[HSE06] hexagonal Sr3GaN3 (space group P63/m, no. 176): V/N = 19.1 Å3/atom [measured: volume = 19.25 Å³/atom (235 K, diffraction)]
[r²SCAN+rVV10] monoclinic MoAl31Bi16Sb16 (space group C2, no. 5): V/N = 30.5 Å3/atom